Calculations on tetragonal LaLuAl2O6 in #125 with HSE06@PBE yield a calculated electronic band gap of 5.26 eV.
With DFT (PBE), we obtain for orthorhombic W3MoO12 in #25 (-2.4% biaxial (001) strain at constant perpendicular cell length) (remark: doubtful) a conduction-band effective mass of 0.25 m₀.
When Si (Fd-3m) is measured, the band gap is 1.1 eV (diamond cubic). Calculations on Si (elemental silicon) with HSE06@PBE yield a calculated electronic band gap of 1.13 eV.
As measured, GaSb (F-43m) has a highest zone-centre phonon of 226 cm⁻¹ (by Raman scattering, on a bulk sample). With DFT (PBE), we obtain for GaSb (gallium(III) antimonide) (remark: without LO-TO splitting) a maximum zone-center phonon frequency (no LO-TO splitting) of 209 cm-1.
With DFT (r2SCAN), we obtain for trigonal V3W4N7 in #156 (uniaxial strain ∥ [0001]: +0.8%) a calculated electronic band gap of 0.00 eV.
Calculations on orthorhombic HfTi3N4 in #65 with DFT (PBE) (remark: doubtful: it includes the strain energy of another functional's geometry) yield a formation energy of -1.91 eV per atom.
With DFT (PBEsol), we obtain for monoclinic Cd2Zn6S6TeSe in #6 ((100) plane strained biaxially by +3%) a V/N of 22.8 Å^3/atom.
Calculations on rhombohedral In2Te2S in #160 with PBE+D3(BJ) yield a density of 6.277 g/cm3, a mean nearest-neighbor separation of 2.808 Å and a lattice parameter a of 4.086 Å.
When HfN (Fm-3m) is measured, the volume is 11.53 Å³/atom (diffraction). Calculations on rock salt hafnium(III) nitride in #225 with DFT (PBE) yield a V/N of 11.5 Å^3/atom.
Calculations on β-stannous selenide ((010) plane strained biaxially by -2%) with DFT-LDA (remark: without LO-TO splitting) yield a maximum zone-center phonon frequency (no LO-TO splitting) of 158 cm-1.
When GeO2 (P3121) is measured, the highest zone-centre phonon is 960 cm⁻¹ (Raman). With SevenNet-l3i5+D3(BJ) (machine-learned potential), we obtain for alpha-quartz germanium(IV) oxide in #152 (remark: without LO-TO splitting) a maximum zone-center phonon frequency (no LO-TO splitting) of 880 cm-1.
In the lab, SiC (R3m) shows a volume of 10.36 Å³/atom (diffraction). With GFN1-xTB (tight binding), we obtain for monoclinic SiC (carborundum) in #8 a V/N of 11.5 Å^3/atom.
Experimentally, unstrained Mg2Ni (P6222) has a volume of 17.25 Å³/atom (diffraction). With DFT (PBEsol), we obtain for hexagonal Mg2Ni in #180 ((10-10) plane strained biaxially by +1.2%) a V/N of 16.9 Å^3/atom.
With DFT (PBE), we obtain for monoclinic Pt3Ag5 in #6 a density of states within about 0.2 eV of the Fermi energy of 0.502 states/eV per atom.
Calculations on Fe2Co3Pt in Cmmm (-3% biaxial strain in the (001) plane, other dimensions held) with EAM (force field) yield a strain energy of 32.93 meV atom⁻¹ and a mean in-plane stress σ_∥ (positive = tensile) of -16.36 GPa.
Calculations on MoReSe4 in P-6m2 with DFT-LDA yield a total magnetic moment per atom of 0.00 μ_B/atom.
With PBE+D3(BJ), we obtain for hexagonal MoWTe4 in #187 (P = 3 GPa) a V/N of 22.8 Å^3/atom.
In experiments on ZrAs (P63/mmc), the volume is 20.16 Å³/atom (diffraction). Calculations on ZrAs in F-43m with DFT (PBEsol) yield a V/N of 26.9 Å^3/atom.
With DFT (r2SCAN), we obtain for monoclinic Sn3CO8 in #5 a conduction-band effective mass of 0.34 m₀.
With DFT (PBEsol), we obtain for AlB2-type HfB2 in P6/mmm (+2.4% biaxial strain in the (0001) plane, other dimensions held) a frequency of the lowest Γ-point optical mode (negative values denote imaginary frequencies) of 428.1 cm-1.
Calculations on cubic Sc6In2CN in #225 with DFT (r2SCAN) yield a formation energy of -1.08 eV per atom.
With WC, we obtain for orthorhombic Co3Pt3Al2 in #69 (moments aligned ferromagnetically) a density of states within about 0.4 eV of the Fermi energy of 1.063 states/eV per atom, a degree of spin polarisation around E_F of -63.98 % and a largest local magnetic moment (spin contribution) of 1.546 Bohr magnetons.
With PBE+D3(BJ), we obtain for VSnS3Se in P3m1 a lattice parameter a of 3.503 Å, a lattice parameter c of 11.67 Å, a density of 4.618 g/cm3 and a mean nearest-neighbor separation of 2.489 Å.
Calculations on a free-standing 2D crystal of TiFeCl6 with DFT (PBEsol) yield a work function Φ of 5.69 eV.
Calculations on trigonal Sn2S3Se in #156 ((0001) plane strained biaxially by +1%) with PBE0@PBE yield a calculated electronic band gap of 2.24 eV.
Calculations on monoclinic HfTiO4 (hafnium titanate) in #12 ((001) plane strained biaxially by +0.8%) with PET-OMAD-S (machine-learned potential) yield a V/N of 12.6 Å^3/atom.
Calculations on tetragonal MnSn2 (manganese distannide) in #140 ((100) plane strained biaxially by -1.5%) with DFT (PBEsol) yield a total magnetic moment per atom of 0.64 μ_B/atom.
With PET-OMAD-S (machine-learned potential), we obtain for Y2FeCo3B4 in C222 (+3.6% uniaxial strain along [001]) a V/N of 11.7 Å^3/atom.
With PET-OMAD-S (machine-learned potential), we obtain for TiTaRe2 in Pmmm an incompressibility of 248 GPa.
Calculations on MgCu2CoO4 in Pm with SevenNet-l3i5 (machine-learned potential) yield a Debye characteristic temperature from elastic data of 289.4 K.
When NiO (R-3m) is measured, the highest zone-centre phonon is 398.6 cm⁻¹ (295 K, infrared reflectivity). With rigid-ion Morse (force field), we obtain for NiO in P42/mmc (remark: without LO-TO splitting) a maximum zone-center phonon frequency (no LO-TO splitting) of 782 cm-1.
Calculations on monoclinic Ti5SnC6 in #12 with SevenNet-0 (machine-learned potential) yield an isotropic shear modulus μ (Hill approximation) of 126.7 GPa and an E_VRH of 322.2 GPa.